DFT results

| Crystal | Symmetry | System | Theory | Result | expt. |
|---|---|---|---|---|---|
| V₂ZrO₆ | #8 | - | r²SCAN+U | largest atomic moment 0.76 μB; magnetisation 0.00 T; lead of parallel spins over the best other order -5 meV per magnetic atom | - |
| Dy2NiMnO6 | P21/c | transition: Curie | HSE06 fit to orders | mean-field Curie temperature by the fit to orders in HSE06 153 K; Curie-Weiss temperature by the fit to orders in HSE06 145 K; magnon bandwidth by the fit to orders in HSE06 68 meV; spin-wave stiffness by the fit to orders in HSE06 71 meV Å² | - |
| NaCl-type yttrium phosphide | - | - | the RPA on a second structure type (on r²SCAN's orbitals) | relative energy of the zinc-blende form by the RPA 606 meV per atom; absolute RPA energy difference from the zinc-blende form 606 meV per atom | - |
| V₃ZrC | #62 | - | r2SCAN meta-GGA | volume 13.0 Å³ per atom | - |
| cubic K2SiH6 | Fm-3m | - | r2SCAN meta-GGA | volume 13.0 Å³ per atom | - |
| Cu5FeO8 | P-1 | - | r²SCAN+U | energy of formation -0.73 eV per atom | - |
| FeMnYO₅ | #55 | - | r²SCAN+U | largest atomic moment 3.83 μB; magnetisation 0.26 T; lead of parallel spins over the best other order -44 meV per magnetic atom | - |
| Re₂SeS₃ | #2 | - | r2SCAN meta-GGA | volume 20.2 Å³ per atom | - |
| Ti₃MgN₄ (201) | #65 | - | r2SCAN meta-GGA | work function 2.78 eV | - |
| uzonite (tetraarsenic pentasulfide) | - | (101̄) slab | r²SCAN+rVV10 | surface energy 0.14 J/m² | - |
| monoclinic zinc diarsenide | - | - | r2SCAN meta-GGA | volume 23.2 Å³ per atom | volume = 23.29 Å³/atom (diffraction) |
| Cd₂HgSe₂S | #36 | - | r²SCAN+rVV10 | volume 27.4 Å³ per atom | - |
| scheelite-type potassium periodate | - | - | diffusion Monte Carlo on cohesion (with LDA's fixed nodes, against r²SCAN) | correction by diffusion Monte Carlo to the cohesive energy -0.08 eV per atom | - |
| CsCl-type CoTi | - | - | OFR2 | volume 13.3 Å³ per atom | - |
| ThRhSb | F-43m | - | r2SCAN meta-GGA | volume 25.1 Å³ per atom | - |
| Ga₂PbGeS₆ (131) | #43 | - | r²SCAN+rVV10 | surface energy 0.52 J/m² | - |
| Fe₂₃Mg₆ | #225 | - | r2SCAN meta-GGA | density 5.97 g/cm³; energy above competing phases 97 meV/atom; cohesive energy 3.96 eV/atom; states at Fermi level 0.46 per eV per atom | - |
| Heusler SnFeRu₂ | - | - | r2SCAN meta-GGA | shear modulus 101 GPa; Young's modulus 263 GPa | - |
| Pd₇HfAs₂ | #139 | - | r²SCAN+rVV10 | net moment 0.00 μB per atom | - |
| CaVO2 | R-3m | gap: HSE06, wavelength: 589, thickness: 500 | r²SCAN+U with independent particles and HSE06's gap, at 589 nm | refractive index at 589 nm, if that lies below the direct gap 2.21; birefringence at 589 nm, if that lies below the direct gap 0.104 | - |
| CrCu₆O₈ | #225 | - | r2SCAN meta-GGA | net moment 0.13 μB per atom | - |
| BaCaCoN2 | P4/nmm | (110) surface | r2SCAN meta-GGA | surface energy 0.42 J/m² | - |
| AgLi₂P | #194 | - | r2SCAN meta-GGA | shear modulus 30 GPa; Young's modulus 75 GPa | - |
| Ru₂NaK₃O₈ | #164 | - | HSE06 hybrid DFT | narrowing of the HSE06 gap on aligning the spins 0.13 eV; HSE06 gap with parallel spins 2.42 eV | - |
| NiCoMg | #38 | - | r²SCAN+rVV10 | volume 12.9 Å³ per atom | - |
| AlTa₆Sb | #200 | - | r2SCAN meta-GGA | energy of formation -0.16 eV per atom | - |
| NbHfO₄ | #109 | - | HSE06 hybrid DFT | calculated least direct gap 1.53 eV | - |
| Ni₇Ca₃B₂ | #166 | - | r2SCAN meta-GGA | energy of formation -0.32 eV per atom | - |
| cubic Laves phase W₂Zr | - | - | r2SCAN meta-GGA | net moment 0.00 μB per atom | - |
| ZrAg₃F₇ | #8 | - | r²SCANh | calculated band gap 3.19 eV | - |
| AlSiTe | #166 | - | AFQMC on cohesion (with the RPA's size correction) | cohesive energy by AFQMC 3.91 eV per atom; share of the cohesive energy that comes from correlation 39 % | - |
| WCs₂Se₄ | #62 | - | r²SCAN+rVV10 | density 5.03 g/cm³; energy above competing phases -96 meV/atom; cohesive energy 4.01 eV/atom | - |